Simulation summary

[PET-OMAD-S (machine-learned potential)] Sn₃Si₅Ge₈ (space group Pm, #6), Al dopant on a Si site (site 3 of 5), 1 out of 10: substitution energy E_sub = -0.08 eV
[HSE03] perovskite cadmium metastannate(001) surface, slab thickness = 11.0 Å: calculated minimum direct energy gap = 2.120 eV [lab value: bulk CdSnO3 (Pnma): band gap = 3.0 eV (powder)]
[GAM] In₄NPAs₂ (space group Pmm2, #25): calculated band gap = 0.00 eV
[PET-OMat-S (machine-learned potential)] Cu2Sb-type MnAlGe (space group P4/nmm), Cu substituting for Mn, 1 in 8: substitution energy E_sub = 0.74 eV
[r²SCAN+D3(BJ)-ATM+SOC] Ga₃PSb₂ (space group Pmm2, #25), Te dopant on a Sb site (site 3 of 3), 1 out of 8 (remark: doubtful: it includes the strain energy of another functional's geometry): substitution energy E_sub = 0.33 eV
[DFT-HSE06] Sr₂ScRuO₆ (space group C2/m, #12) (remark: not the ground state): calculated widest DOS gap near the Fermi level E_F = 1.928 eV, calculated gap between the highest occupied and lowest unoccupied levels = 1.928 eV, maximum local spin moment = 2.147 μ_B [lab value: Sr2ScRuO6 (P21/c): ordered moment = 1.97 μB (for Ru, 3 K, neutron powder diffraction)]
[BLYP] IrPtSn₄ (space group P4/mmm, #123): calculated band gap = 0.00 eV
[DFT-PBEsol] BaPd₅ (space group P6/mmm, #191): DOS within ~0.4 eV of E_F = 0.866 states/eV per atom
[PBEsol+D3] ZnAlNO (space group Pca2₁, #29): E_f = -1.69 eV per atom
[DFT-HSE06] Au2Sn (space group I4/mmm), (101) surface, 6.8 Å film: calculated band gap = 0.00 eV
[rMS-RPBEl] VNiGa(11-20) surface (space group P6₃/mmc, #194), slab thickness = 8.2 Å (remark: doubtful: it includes the strain energy of another functional's geometry): surface formation energy = 1.86 J m-2
[MS1] PtPdAgGa (space group P4mm, #99), Zn dopant on a Pt site, 25% Zn-doped: DOS within ~0.4 eV of E_F = 0.317 states/eV per atom
[PBEsol+DMFT] VNi₄Al (space group C2/m, #12): calculated band gap = 0.00 eV
[HISS] NiPS (space group P21/c): DOS within ~0.4 eV of E_F = 0.425 states/eV per atom
[HSEsol] InSbSe2 (space group R-3m), (11-20) surface, 10.4 Å film: electron work function = 4.23 eV
[optB88-vdW] Sn₃GeS₄Se₄ (space group Pm, #6), two-dimensional crystal, 1 ML: ionization potential = 6.28 eV
[DFT-r2SCAN] Hf6Co4Si3Ge3 (space group Amm2): ρ_calc = 10.87 g/cm³, mean nearest-neighbour distance = 2.449 Å, a = 12.84 Å, lattice parameter b = 3.833 Å, cell length c = 9.991 Å, mean nearest-neighbour (NN) distance of silicon for a coordination number of 9 = 2.613 Å
[DFT-HSE06] ZrNbMn₂(110) surface (space group Fm-3m, #225), slab thickness = 4.4 Å: calculated band gap = 0.00 eV
[OFR2] BaIrNiAs₂ (space group I-4m2, #119) (remark: doubtful: it includes the strain energy of another functional's geometry): E_f = -0.66 eV per atom
[DFT-r2SCAN] Sr₂ZnPAs (space group Cmc2₁, #36): directionally averaged hole effective mass (harmonic mean) = 0.349 m₀, G_VRH = 29.52 GPa, Hill-averaged Young's modulus = 73.78 GPa, VRH Poisson's ratio = 0.249, longitudinal sound speed in the polycrystalline material = 4.492 km s⁻¹
[DFT-r2SCAN] WRu2Zn (space group Fm-3m), (110) surface, 4.3 Å film: surface formation energy = 2.53 J m-2
[r²SCAN+rVV10] Ti2PdAl8 (space group P4/mmm), neutral Ti-on-Pd antisite, 44-atom cell, from the pure elements (remark: doubtful: it includes the strain energy of another functional's geometry): formation enthalpy = 2.92 eV
[DFT-PBEsol] MgY₂S₃, (100) slab, approx. thickness: 8 Å, orientation: {110} (parent cubic basis), substitution: Dy for outermost Y: DOS within ~0.2 eV of E_F = 1.284 states/eV per atom, spin polarization near the Fermi level = -66.99 %, maximum local spin moment = 4.484 μ_B
[DFT (LDA)] SbVS₄ (space group P2/m, #10): DOS within ~0.2 eV of E_F = 0.399 states/eV per atom
[DFT-HSE06] La₃NdS₄F₄ (space group I4mm, #107): net magnetic moment μ = 0.25 μB per atom
[r²SCAN+SOC] Ti4AgZn (space group P4/mmm): DOS within ~0.2 eV of E_F = 0.644 states/eV per atom
[PET-OMat-S (machine-learned potential)] Sn₂Ge₅Si₅ (space group P-4m2, #115), Ga dopant on a Sn site, 1 out of 4: substitution energy E_sub = -0.10 eV
[DD-r²SCANH] RbCdBiBr₂Cl₄ (space group C2, #5): calculated band gap = 6.07 eV
[MACE-MPA-0 (machine-learned potential)] TiNbAl₆ (space group P4/mmm, #123): average volume per atom = 15.7 Å³ per atom
[DFT-PBEsol] In2AlAs3 (space group P63mc), Cd substituting for In (site 1 of 2), 1 in 16 (remark: doubtful): net magnetic moment of the simulation cell (spin only) = 0.472 μ_B, maximum local spin moment = 0.048 μ_B
[DFT-r2SCAN] Mn₂FeB₂ (space group P4/mbm, #127), neutral B vacancy, calculated in a cell of 40 atoms: DOS within ~0.4 eV of E_F = 0.494 states/eV per atom, spin polarization near the Fermi level = 24.91 %, net magnetic moment of the simulation cell (spin only) = 52.52 μ_B, maximum local spin moment = 2.550 μ_B
[TASK] hafnium molybdate, neutral O vacancy (2-fold site) in a sheet, calculated in a cell of 33 atoms: ionization potential = 6.64 eV